TiCuAl2 (Imm2)
functional: PET-OMat-S (machine-learned potential)
modulus of rigidity (Hill average): 50.51 GPa
VRH Young's modulus: 130.2 GPa
VRH Poisson's ratio: 0.289
isotropic aggregate V<sub>P</sub>: 6.124 km/s
transverse sound velocity v<sub>t</sub> of the polycrystalline aggregate: 3.338 km/s
Debye temperature (elastic): 448.0 K

pretulite (scandium phosphate), +0.75% uniaxial strain along [110]
functional: PBE
remark: doubtful
hole eff. mass (directional harmonic avg.): 2.506 m0

LiNb<sub>2</sub>O<sub>5</sub> (Cmmm, No. 65)
functional: PBEsol
lowest optical phonon frequency at Γ (imaginary shown as negative): -205.5 cm⁻¹

B1 zirconium nitride
functional: CHGNet 0.3.0 (machine-learned potential)
incompressibility: 220 GPa
experimental value: bulk modulus 248 GPa

Cu<sub>2</sub>ZnSnSe<sub>4</sub> (CZTSe) (Aem2, No. 39)
functional: PBE
heat of formation: -0.34 eV/atom
experimental value: Cu2ZnSnSe4 (I-4): formation enthalpy -392 kJ/mol (calorimetry of direct synthesis from the elements)

Ge<sub>3</sub>LiO<sub>4</sub> (Cmmm, No. 65), at 20 GPa
functional: PBE
mean atomic volume: 10.4 Å³/atom

PaN (P63mc)
functional: PBEsol
DOS near E<sub>F</sub> (about ±0.2 eV): 1.251 states/eV per atom
average electron speed at the Fermi level: 1.934 10⁵ m/s
modulus of rigidity (Hill average): 42.81 GPa
VRH Young's modulus: 116.7 GPa
relative energy (rocksalt phase = 0): 575.9 meV per atom
VRH Poisson's ratio: 0.363

CrB-type calcium monosilicide
functional: r2SCAN
remark: doubtful
average electron speed at the Fermi level: 3.679 10⁵ m/s

FePt3 (P4/mmm), +1.5% biaxial strain in the (001) plane
functional: SevenNet-l3i5 (machine-learned potential)
mean atomic volume: 15.0 Å³/atom
experimental value: unstrained FePt3 (Pm-3m): volume 14.42 Å³/atom (diffraction)

Al<sub>4</sub>IrNiPt<sub>2</sub> (Pmm2, No. 25)
functional: PBEsol
mean atomic volume: 13.5 Å³/atom

CaSnCl4 (P4/nmm), at 1 GPa
functional: LDA
conduction-band effective mass: 0.56 m0

trigonal Se (P3221), +1% uniaxial strain along [0001]
functional: optB88-vdW
hole eff. mass (directional harmonic avg.): 0.295 m0
strain energy per atom: 0.492 meV per atom
axial stress under uniaxial loading (tensile positive): 0.599 GPa
experimental value: unstrained Se (trigonal, P3121): hole mass 1.4 m_e (density-of-states)

antifluorite magnesium plumbide, at 8 GPa
functional: r2SCAN
mean atomic volume: 23.0 Å³/atom
experimental value: Mg2Pb (Fm-3m) at ambient pressure: volume 26.38 Å³/atom (293 K, diffraction)

Al<sub>3</sub>Co<sub>3</sub>MoTi (R-3m, No. 166)
functional: PBEsol
DOS near E<sub>F</sub> (about ±0.2 eV): 0.745 states/eV per atom
spin polarization around the Fermi energy: 18.33 %
maximum spin magnetic moment on a single atom: 0.369 μB

PbF<sub>2</sub> (lead(II) fluoride), 2D sheet
functional: PBE
in-plane ⟨Y<sub>2D</sub>⟩: 30.04 N/m

FeMnNi (Cm, No. 8), +1.5% uniaxial strain along [010], other dimensions held
functional: SevenNet-0 (machine-learned potential)
strain energy per atom: 3.473 meV per atom
axial stress under uniaxial loading (tensile positive): 6.561 GPa

FeSi-type ruthenium monosilicide (P2<sub>1</sub>3, No. 198)
functional: GW (G0W0@PBE)
remark: doubtful: the step to a band edge, which was taken from another method's bands, may not hold here
computed min. direct gap: 0.418 eV
experimental value: band gap 0.31 eV (activated resistivity)

Na2La2Si3O10 (I4/mmm)
functional: r2SCAN
conduction-band effective mass: 1.24 m0

CuAlCl2Br2 (Cm), -2% uniaxial strain along [010]
functional: PBE+D3(BJ)
remark: doubtful
hole eff. mass (directional harmonic avg.): 2.587 m0

AlAsBiIn (Pm, No. 6)
functional: PBE
lowest optical phonon frequency at Γ (imaginary shown as negative): 29.51 cm⁻¹

Al<sub>3</sub>AsGa<sub>3</sub>P<sub>5</sub> (Pmm2, No. 25), +0.5% uniaxial strain along [100]
functional: PBE
maximum first-shell Al–neighbour separation r<sub>max</sub>: 2.464 Å
avg. transverse strain ε<sub>T</sub>: -0.118 %

VSe2 (Pa-3)
functional: SevenNet-l3i5 (machine-learned potential)
remark: doubtful: it includes the strain energy of another functional's geometry
relative energy (octahedral 1T polymorph taken as zero): 175.8 meV per atom

MgSSeZn (P3m1, No. 156), +2.4% biaxial strain in the (0001) plane, other dimensions held
functional: PBEsol
hole eff. mass (directional harmonic avg.): 0.341 m0
strain energy per atom: 10.47 meV per atom
average in-plane normal stress (+ tensile, − compressive): 3.083 GPa

CaCo<sub>2</sub>Se<sub>4</sub> (Fd-3m, No. 227)
functional: PET-OMAD-S (machine-learned potential)
mean atomic volume: 20.7 Å³/atom

Ba2ZrTiO6 (P4/mmm), -1.5% biaxial strain in the (001) plane
functional: PBE
conduction-band effective mass: 0.65 m0

CaO<sub>6</sub>SrTi<sub>2</sub> (Amm2, No. 38), -3% biaxial strain in the (001) plane, other dimensions held
functional: r²SCAN+D3(BJ)-ATM
conduction-band effective mass: 0.58 m0

TaIrSi2 (Pmn21)
functional: revPBE
DOS near E<sub>F</sub> (about ±0.2 eV): 0.392 states/eV per atom

cubic perovskite BTO, -1.5% biaxial strain in the (001) plane
functional: PBEsol
conduction-band effective mass: 0.55 m0
experimental value: BaTiO3 (P4mm): electron mass 6.5 m_e (n-type)

Co2Ni (Cm), +3% uniaxial strain along [001]
functional: EAM (force field)
strain energy per atom: 3.478 meV per atom
axial stress under uniaxial loading (tensile positive): 2.360 GPa

Pt (platinum), +0.8% biaxial strain in the (001) plane
functional: PBEsol
mean atomic volume: 15.1 Å³/atom
experimental value: unstrained Pt (Fm-3m): volume 15.09 Å³/atom (diffraction)

Co<sub>2</sub>FeNi (P4/mmm, No. 123)
functional: PBE
mean atomic volume: 11.1 Å³/atom

PbSb2O6-type strontium metaantimonate, -3.6% biaxial strain in the (0001) plane, other dimensions held
functional: PBE
lowest optical phonon frequency at Γ (imaginary shown as negative): 138.1 cm⁻¹
average high-frequency dielectric constant: 3.384
n<sub>avg</sub> (long-wavelength limit, mean over directions): 1.840
birefringence n<sub>∥</sub> − n<sub>⊥</sub> relative to the optic axis: -0.142